Simulation summary

AlBN2 in P-4m2; PBEsol; calculated E<sub>g</sub> 2.4 eV
tetragonal Os<sub>2</sub>TaMg in P4/mmm; r²SCAN+SOC; calculated E<sub>g</sub> 0.0 eV
hexagonal ZnSc<sub>6</sub>Te<sub>2</sub> in P-62m, (10-10) surface, 6.7 Å film; HISS; calculated E<sub>g</sub> 0.0 eV
rhombohedral Zn<sub>3</sub>CdTe<sub>4</sub> in R3m, (11-20) surface, 6.5 Å film; HISS; calculated E<sub>g</sub> 2.6 eV
MnP-type vanadium monosulfide, (110) surface, 5.5 Å film; r2SCAN (remark: doubtful); calculated E<sub>g</sub> 0.0 eV
tetragonal FeScSi in I4/mmm, (100) surface, 3.8 Å film; HISS; calculated E<sub>g</sub> 0.0 eV
orthorhombic Rh<sub>3</sub>W in Pmmn, (001) surface, 4.7 Å film; HSE06; calculated E<sub>g</sub> 0.0 eV
cubic Rh<sub>3</sub>IrCr<sub>12</sub> in Fm-3; revTPSS; calculated E<sub>g</sub> 0.0 eV
V3Mo in Cmcm, (001) surface, 8.6 Å film; vdW-DF3-opt2; calculated E<sub>g</sub> 0.0 eV
rhombohedral NbTa<sub>2</sub>P<sub>3</sub> in R32, (10-10) surface, 8.2 Å film; HSE06; calculated E<sub>g</sub> 0.0 eV
LaPt in Fm-3m, (110) surface, 16.8 Å film; PBEsol; calculated E<sub>g</sub> 0.0 eV [expt.: bulk LaPt (Cmcm): band gap 0 eV (a metal, no gap)]
fcc zirconium, (110) surface, 11.0 Å film; HISS; calculated E<sub>g</sub> 0.0 eV [expt.: bulk Zr (P63/mmc): band gap 0 eV (a metal, no gap)]
cubic W<sub>3</sub>V in Fm-3m, (110) surface, 8.8 Å film; HSE06; calculated E<sub>g</sub> 0.0 eV
trigonal BiHgAs in P3m1, (11-20) surface, 6.1 Å film; HISS+SOC; calculated E<sub>g</sub> 0.8 eV
rhombohedral Al<sub>3</sub>Ga<sub>2</sub>As<sub>2</sub>Sb<sub>3</sub> in R3m; HSE12s; calculated E<sub>g</sub> 0.5 eV
monoclinic Zn<sub>2</sub>Cd<sub>2</sub>MgS<sub>5</sub> in Cm, (010) surface, 7.9 Å film; HISS+SOC; calculated E<sub>g</sub> 3.8 eV